Simulation summary

Bi7Al8W(BO3)16 in C2 was studied in DFT (r2SCAN), where its bulk modulus equals 31 GPa.
CsAg2BiS3 in #14 was studied in DFT (r2SCAN), where its energy of formation equals -0.59 eV/atom.
Within HSE06+D3, Li2CdSnTe4 in I-42m is found to have a net moment of 0.00 μB/atom.
Within r2SCAN+U+rVV10, Ca2MoO4 in #61 is found to have a calculated band gap of 1.56 eV.
Ti2TaSn in Fm-3m was studied in DFT (r2SCAN), where its shear modulus equals 47 GPa and its Young's modulus equals 126 GPa.
Within r2SCAN+rVV10, AgCdGaTe3 in #9 is found to have a shear modulus of 16 GPa and a Young's modulus of 42 GPa.
Within r2SCAN+rVV10, CaThBr6 in #51 is found to have a volume of 29.1 Å³/atom.
A (0001) slab of epsilon-NiIn in #191 was studied in DFT (r2SCAN), where its adsorption energy of H2O by r2SCAN equals -0.32 eV, its adsorption energy of NH3 by r2SCAN equals -0.64 eV and its adsorption energy of H2O less that of NH3 by r2SCAN equals 0.319 eV.
Within hybrid DFT (HSE06), Cu2HgSnTe2Se2 in #42 is found to have a calculated least direct gap of 0.20 eV and a calculated band gap with spin-orbit coupling of 0.05 eV.
Tl2HfS3 in #11 was studied in hybrid DFT (HSE06), where its calculated band gap equals 1.65 eV.
Within DFT (LDA), copper germanium telluride in #44 is found to have an energy of formation of -0.04 eV/atom. When Cu2GeTe3 (phase not stated) is measured, the formation enthalpy is -92 kJ/mol (298 K, EMF).
Within DFT (r2SCAN), Lu17Al6CrO36 in #1 is found to have a density of 8.54 g/cm³, an energy above competing phases of 51 meV/atom and a cohesive energy of 6.98 eV/atom.
Within DFT (r2SCAN), CaRhO3 in #63 is found to have a bulk modulus of 175 GPa.
La5N4 in #87 was studied in DFT (r2SCAN), where its elongation of the equilibrium shape equals 1, its flatness of the equilibrium shape equals 1.14, its share of the equilibrium shape on its main form of face equals 26 %, its mean surface energy of the equilibrium shape equals 0.72 J/m², its formation energy of a 5 nm particle equals -1.240 eV per atom and its sphericity of the equilibrium shape equals 0.93.
AgAsO3 in #15 was studied in DFT (r2SCAN), where its electronic permittivity by r2SCAN equals 3.90.
Within DFT (r2SCAN), a (0 0 1) slab of Cu2NiO3 in #59 is found to have an adsorption energy of H by r2SCAN of -0.22 eV.
A (0 0 1) slab of SrAl2SiO3N2 in #19 was studied in DFT (r2SCAN), where its ionization energy equals 4.64 eV.
A (2 1 1) slab of LaIr2 in #227 was studied in DFT (r2SCAN), where its surface energy equals 1.80 J/m2.
Within DFT (r2SCAN), Ba3(PO4)2 in R-3m is found to have a volume of 14.7 Å³/atom. Experimentally, Ba3(PO4)2 (R-3m) has a volume of 14.63 Å³/atom (300 K, diffraction).
Within DFT (r2SCAN), the (100) surface of spinel CdAl2O4 in Fd-3m (remark: may be polar) is found to have a surface energy of 1.84 J/m2.
ScZr2Bi in #82 was studied in r2SCAN+rVV10, where its mean surface energy of the equilibrium shape equals 1.35 J/m², its share of the equilibrium shape on its main form of face equals 36 %, its flatness of the equilibrium shape equals 1, its elongation of the equilibrium shape equals 1.06, its sphericity of the equilibrium shape equals 0.95 and its formation energy of a 5 nm particle equals -0.148 eV per atom.
AlF3 in Cmcm was studied in DFT (r2SCAN), where its shear modulus equals 67 GPa and its Young's modulus equals 140 GPa.
Within DFT (r2SCAN), a (10-12) slab of ZrNbN2 in #194 is found to have a surface energy of 1.56 J/m2.
Ba3Sc2O5Se in P4/mmm was studied in DFT (r2SCAN), where its net moment equals 0.00 μB/atom.